formula & symmetry & system & functional & remark & result & experimental value \\
\hline
Th3Si2 & P4/mbm & +2% biaxial strain in the (100) plane & r²SCAN & - & volume 26.4 Å³ per atom & unstrained Th3Si2 (P4/mbm): volume 25.50 Å³/atom (diffraction) \\
LiMnPO4 & Pnma & +2.4% biaxial strain in the (001) plane, other dimensions held & GGA-PBE & - & hole mass (harmonic mean over directions) 3.146 m_e; largest spin moment on one atom 4.538 μB; energy relative to the unstrained cell 6.986 meV/atom; mean in-plane stress, positive in tension 4.526 GPa & unstrained LiMnPO4 (Pnma): ordered moment 4.29 μB (for Mn) \\
L12 Fe$_{3}$Ga & - & -1.6% uniaxial deformation along [001] & LDA & - & net moment 1.61 μB per atom & - \\
Sn$_{3}$Si$_{7}$ & #119 & - & GGA-PBEsol & - & energy of formation 0.12 eV per atom & - \\
perovskite barium zirconium trisulfide & - & - & GGA-PBEsol & doubtful & mean electronic relative permittivity 8.173; long-wavelength refractive index (mean over directions) 2.859 & - \\
211 MAX phase Nb$_{2}$AlC & - & - & PET-OMat-S (machine-learned potential) & - & volume 14.8 Å³ per atom & - \\
CaHgSb & #189 & - & GGA-PBE & - & density of states within about 0.2 eV of the Fermi level 0.354 states/eV per atom & - \\
HgCl$_{2}$ (corrosive sublimate) & - & 2D sheet & GGA-PBEsol & - & mean electron mass 0.63 electron masses & - \\
CoPt$_{4}$Ni$_{3}$Si$_{8}$ & #6 & +1.6% uniaxial deformation along [001] & WC & - & density of states within about 0.4 eV of the Fermi level 0.286 states/eV per atom & - \\
LiAgGeS3 & P21 & - & r²SCAN & - & volume 21.2 Å³ per atom & - \\
Mg₆SSeTe₄ & P3 & - & LDA & - & energy of formation -1.00 eV per atom & - \\
K$_{2}$Fe$_{2}$ZnO$_{4}$ & #15 & - & PBE+U & - & energy of formation -1.56 eV per atom & - \\